DFT results

Formula	Symmetry	System	Theory	Volume [Å³ per atom]	measured
Ca4AsS2Cl	I4/mmm	-	r²SCAN+D3(BJ)	24.0	-
CsLi2As (cesium lithium arsenide)	R-3m	-	AM05	27.4	-
Ca2SSe	R-3m	+0.75% uniaxial strain along [0001]	DFT (LDA)	23.0	-
GaN (gallium nitride)	R3m	-1.6% biaxial strain in the (0001) plane	DFT-PBEsol	11.1	unstrained GaN (P63mc): volume 11.52 Å³/atom (diffraction)
Au2AgSn intermetallic	P4/mmm	-	DFT-r2SCAN	19.3	-
Sc3ZnIn3Si2 (scandium zinc indium silicide)	P-62m	-	DFT-r2SCAN	19.7	-
ScGa4AlSb6 (scandium gallium aluminum antimonide)	P3m1	-	PET-OMAD-S (machine-learned potential)	29.6	-
Mg3Nb2O8 (magnesium niobium oxide)	R-3m	-	DFT-HSE06	11.9	-
BaLaPd2P2 (barium lanthanum palladium phosphide)	P-3m1	at 1.5 GPa	DFT-HSE06	22.2	-
PtPd3Mn4 intermetallic	I4/mmm	-3.6% uniaxial strain along [100]	DFT-r2SCAN	14.7	-
InTe	C2/m	-	r²SCAN+D3(BJ)	36.1	InTe (Fm-3m): volume 29.22 Å³/atom (diffraction)
Zn5InTe (zinc indium telluride)	P4/mmm	-	MACE-MPA-0 (machine-learned potential)	20.7	-
LiYPdGe (lithium yttrium palladium germanide)	F-43m	-	SCAN	16.9	-
CsRb2NbSe3Te	Cm	+3% uniaxial strain along [010]	DFT-r2SCAN	40.4	-
HgCP2	P2_1/c	-	optPBE-vdW	25.3	-
Pb4MgSe2Te3	R3m	-	DFT-PBEsol	29.8	-